{"formula": "vacancy-ordered double perovskite rubidium hexachloroplatinate(IV)", "sg": "Fm-3m, #225", "case": "+1% biaxial strain in the (001) plane", "xc": "PBEsol", "theoretical band gap [eV]": 1.80}
{"formula": "SnNiAg", "sg": "F-43m, #216", "xc": "PBEsol", "lowest optical phonon at the zone centre (negative if imaginary) [cm⁻¹]": 138.2}
{"formula": "BiCuCa", "sg": "P63/mmc, #194", "xc": "PBEsol", "lattice constant a [Å]": 4.530, "lattice constant c [Å]": 8.101, "density [g/cm³]": 7.211, "mean distance to the nearest neighbour [Å]": 2.846, "shortest distance from Bi to another atom [Å]": 2.615, "experiment": "a = 4.54, c = 8.1 Å (single crystal, single-crystal X-ray photographs)"}
{"formula": "Al5Co2Nb", "sg": "I4/mmm, #139", "xc": "PBEsol", "theoretical band gap [eV]": 0.00}
{"formula": "Sc5SiSe4S", "sg": "C2/m, #12", "case": "-3% biaxial strain in the (001) plane", "xc": "r2SCAN", "lattice constant a [Å]": 11.73, "lattice constant b [Å]": 5.286, "lattice constant c [Å]": 7.714, "density [g/cm³]": 4.385, "mean distance to the nearest neighbour [Å]": 2.608, "shortest distance from Si to its first shell of neighbours [Å]": 2.625}
{"formula": "indium(I) selenide (In2Se)", "sg": "Pnnm, #58", "case": "at 4 GPa", "xc": "PBEsol", "volume [Å³/atom]": 24.9}
{"formula": "Rb3N", "sg": "Pm-3m, #221", "xc": "CHGNet 0.3.0 (machine-learned potential)", "longitudinal speed of sound in a polycrystal [km/s]": 2.398, "transverse speed of sound in a polycrystal [km/s]": 1.375, "elastic Debye temperature [K]": 121.4}
{"formula": "C6Cl4S4", "sg": "P21/c, #14", "case": "+2.4% uniaxial strain along [001], other dimensions held", "xc": "HSE06+D3(BJ)", "theoretical smallest direct gap [eV]": 2.032, "hole mass (harmonic mean over directions) [m_e]": 2.657, "energy relative to the unstrained cell [meV/atom]": 0.304, "uniaxial stress, positive in tension [GPa]": 0.236}
{"formula": "Cd4Ba2Si3GeO14", "sg": "Pm, #6", "xc": "LDA", "theoretical band gap [eV]": 2.33}
{"formula": "AlFe14Mn", "sg": "Cmmm, #65", "case": "+1.5% uniaxial strain along [001], other dimensions held", "xc": "r2SCAN", "density of states within about 0.4 eV of the Fermi level [states/eV per atom]": 0.749, "spin polarisation near the Fermi level [%]": -22.56, "largest spin moment on one atom [μB]": 2.628}
{"formula": "SiSeS", "sg": "Pm, #6", "xc": "r2SCAN+D3(BJ)", "volume [Å³/atom]": 26.2}
{"formula": "L12 Pd3Fe", "case": "at 5 GPa", "xc": "WC", "remark": "doubtful", "mean Fermi velocity [10⁵ m/s]": 3.037}
{"formula": "BiYSr2O2Te3", "sg": "Cm, #8", "case": "+1.2% biaxial strain in the (001) plane", "xc": "PBEsol", "theoretical smallest direct gap [eV]": 1.778}
{"formula": "Sn2CrHf6", "sg": "P-62m, #189", "case": "+2.4% biaxial strain in the (10-10) plane", "xc": "PBEsol+DMFT", "theoretical band gap [eV]": 0.00}
{"formula": "RuGdGe2", "sg": "P21/m, #11", "xc": "MACE-MPA-0 (machine-learned potential)", "remark": "without LO-TO splitting", "top optical phonon [cm-1]": 281}
{"formula": "C5FeO5", "sg": "C2/c", "xc": "r2SCAN+D3(BJ)", "volume [Å³/atom]": 15.0, "experiment": "volume = 16.01 Å³/atom (diffraction)"}
{"formula": "NbCuO3", "sg": "C2/m, #12", "case": "+1.5% uniaxial strain along [100]", "xc": "r2SCAN", "energy relative to the unstrained cell [meV/atom]": 0.561, "uniaxial stress, positive in tension [GPa]": 1.117}
{"formula": "CrCoH6", "sg": "R-3, #148", "xc": "LDA", "theoretical band gap [eV]": 0.24}
{"formula": "ScHf3Ge4Sb4", "sg": "P-1, #2", "xc": "PBEsol", "energy of formation [eV/atom]": -0.57}
{"formula": "Sc2GeO5", "sg": "C2/c, #15", "xc": "r2SCAN", "shortest distance from Sc to its first shell of neighbours [Å]": 2.042, "longest distance from Sc to its first shell of neighbours [Å]": 2.196}
{"formula": "Zn3Hg2Se4Te", "sg": "R3m, #160", "case": "at 4 GPa", "xc": "HSE06", "theoretical band gap [eV]": 0.81}
{"formula": "PdAg5", "sg": "Cmmm", "xc": "EAM (force field)", "volume [Å³/atom]": 16.6}
{"formula": "SbSiSe", "sg": "P4/nmm", "xc": "mBEEF", "remark": "doubtful: it includes the strain energy of another functional's geometry", "energy of formation [eV/atom]": 0.35}
{"formula": "Mg2CdZnS4", "sg": "P3m1", "case": "P3m1 order with 10% unlike pairs", "xc": "PET-OMAD-S (machine-learned potential)", "volume [Å³/atom]": 22.2}